1. Y3CNF2 (space group R3m): HSE calculated direct gap E$_g$^dir 1.40 eV, ρ$_{calc}$ 5.32 g/cc
2. WOsSi$_3$ (space group I4mm): r²SCAN calculated VBM–CBM gap 0.00 eV
3. beryllium-doped CuInSe$_2$ with a dopant concentration of 10^16 cm⁻³, grown at 950 °C with anion and copper shares of 0.62 and 1 respectively: our DFT code (r²SCAN) (remark: in holes, at the solubility limit) common logarithm of the doping limit per cubic centimetre 20.91
4. KH4F5 (space group I-42m): HSE calculated VBM–CBM gap 9.87 eV
5. aluminum-doped 4H-SiC with a doping concentration of 10^17.8 cm⁻³, grown at 2200 °C, an anion share of 1 and a hydrogen pressure of 10^−1 bar: our DFT code (r²SCAN) (remark: hydrogen from H2 or its compound with the anion, whichever gives it the lower chemical potential) log₁₀(p/cm⁻³) 17.31, base-10 logarithm of the compensating charge per cubic centimeter 13.86, log₁₀ of the solubility C$_{sol}$ in cm⁻³ 20.65, chemical potential excess over saturation -2.09 eV
6. AlB$_2$N$_3$ (space group P$\bar{6}$2m): r²SCAN+D4 ρ$_{calc}$ 2.11 g/cc, energy above the convex hull of competing phases 351 meV atom⁻¹
7. H3CO–Si(O)(O)–Si–NH2 dimers at +0.5% strain: r²SCAN ΔSCF with a full core hole O(1s) core-electron binding energy shift 0.34 eV, ΔE$_B$(Si 2p) of the left atom 2.56 eV
8. ZrSi2-type LuGe$_2$: r²SCAN calculated VBM–CBM gap 0.00 eV [experiment: band gap = 0 eV (ZrSi2 type, a metal, no gap)]
9. magnesium-doped CuScO$_2$ with a dopant concentration of 10^17.5 cm⁻³, grown at 475 °C with anion and copper shares of 0.55 and 1 respectively: HSE06 with PBEsol spin-orbit and vibrational shifts acceptor energy level 0.256 eV
10. AgAl$_5$S$_8$ (space group P4$_3$32): HSE calculated VBM–CBM gap 2.16 eV
11. CaCu (space group Pm-3m): r²SCAN formation energy from the elements 0.01 eV atom⁻¹
12. NbMoO5Cl (space group P21/m): r²SCAN+rVV10 formation energy from the elements -2.29 eV atom⁻¹
13. Li2PbZnO4 (space group I-4): HSE calculated direct gap E$_g$^dir 2.42 eV
14. HfO2: monoclinic HfO2 with 1 O and 1 H added, in charge state +1, structure 46d064: r²SCAN energy change from the start 0.20 eV
15. gallium in silver at −1.2 GPa and 415 °C: VASP (PBE) (remark: positive pressure is hydrostatic tension) solute-vacancy binding energy E$_b$ 0.0802 eV, impurity relaxation volume -2.29 Å^3, impurity diffusion activation energy 1.40 eV, log10 of the impurity diffusion coefficient in cm² s⁻¹ -12.34
16. PuCo$_3$ (space group C2/m): r²SCAN maximum on-site magnetic moment 4.90 Bohr magnetons, saturation magnetisation μ_0M_s 0.25 T, absolute value of the spin polarization at E$_F$ 74 %, energy of the lowest non-ferromagnetic order relative to the ferromagnetic state -148 meV per magnetic atom
17. CaIn$_2$O$_2$Cl$_4$ (space group C2/m): vdW-DF-cx magnetization M 0.00 μB per atom
18. SrZnF$_4$ (space group Cmc2$_1$): r²SCAN cell volume per atom 13.7 Å3/atom [experiment: SrZnF4 (I41/a): volume = 14.42 Å³/atom (diffraction)]
19. ZrSn$_2$O$_6$ (space group P4$_2$/mnm): r²SCAN cell volume per atom 12.4 Å3/atom
20. C15 SrRh$_2$: GGA-PBE magnetization M 0.00 μB per atom
21. SrBrCl (space group Pnma): r²SCAN+rVV10 ρ$_{calc}$ 4.15 g/cc, energy above the convex hull of competing phases -27 meV atom⁻¹, cohesive energy E$_c$ 4.29 eV atom⁻¹
22. Pt$_4$AgGe (space group P$\bar{1}$): r²SCAN ρ$_{calc}$ 17.03 g/cc, energy above the convex hull of competing phases 30 meV atom⁻¹, cohesive energy E$_c$ 5.12 eV atom⁻¹, total DOS at the Fermi energy 0.42 per eV per atom
23. NaTl$_2$YCl$_6$ (space group I4/m): r²SCAN+rVV10 magnetization M 0.00 μB per atom
24. β-calcium tetraborate(010) surface: r²SCAN ionization potential (IP) 6.54 eV
25. α-LiErO$_2$: r²SCAN ρ$_{calc}$ 6.98 g/cc, energy above the convex hull of competing phases 16 meV atom⁻¹
26. Ba$_2$Rh$_5$B$_4$ (space group Fmmm): r²SCAN ρ$_{calc}$ 8.35 g/cc, energy above the convex hull of competing phases 6 meV atom⁻¹, cohesive energy E$_c$ 5.63 eV atom⁻¹, total DOS at the Fermi energy 0.44 per eV per atom
27. FeNi2P (space group I-4): r²SCAN cell volume per atom 11.0 Å3/atom
28. Ga$_4$Zr$_2$SnO$_{12}$ (space group C2/m): r²SCAN magnetization M 0.00 μB per atom
29. CaOsIrSi$_2$(001) surface (space group I$\bar{4}$m2), alternative termination: r²SCAN surface formation energy 1.35 J/m2
30. Si: the Si(001) surface with 1 P and 1 H added, structure 9761d4: our DFT code (PBEsol) energy change from the start -0.23 eV
31. Y4C2PI (space group R-3m): a learned potential, on slabs that it relaxed and DFT didn't weighted surface energy ⟨γ⟩ from the Wulff construction (slabs optimised with an ML potential, not with DFT) 0.82 J/m2, area fraction of the dominant facet family in the Wulff shape (MLIP-relaxed slabs, no DFT relaxation) 48 %, Wulff shape flatness (MLIP-relaxed slabs, no DFT relaxation) 2.21, elongation of the equilibrium crystal shape from slabs relaxed with a machine-learned potential rather than DFT 1, ECS sphericity from MLFF-relaxed slabs without DFT relaxation 0.78
32. Al2O3: α-Al2O3 with 1 C, 1 Mg and 2 H added, and 2 Al removed, in charge state +2, structure 4b8b46: our DFT code (PBEsol) energy change from the start -8.06 eV